Computed values

crystal & space group & system & functional & result & expt. \\
\hline
yttrium orthoniobate & No. 65 & on the lattice of BiNbO4 & HSE06@PBE & calculated direct band gap 4.331 eV & unstrained YNbO4 (C2/c): band gap = 4.4 eV (transmittance) \\
dimercury dichloride & No. 139 & - & PET-OMAD-S+D3(BJ) (machine-learned potential) & wavenumber of the lowest-lying optical phonon at the Brillouin zone centre (negative if imaginary) 37.11 cm^-1 & - \\
TlLi3Se2 & Cmme & - & PET-OMat-S (machine-learned potential) & ΔE$_{f}$ -0.75 eV/atom & - \\
GeSiN$_{2}$O & No. 4 & +1.5% biaxial strain in the (100) plane, other dimensions held & r²SCAN & conduction-band effective mass 0.41 m_0 & - \\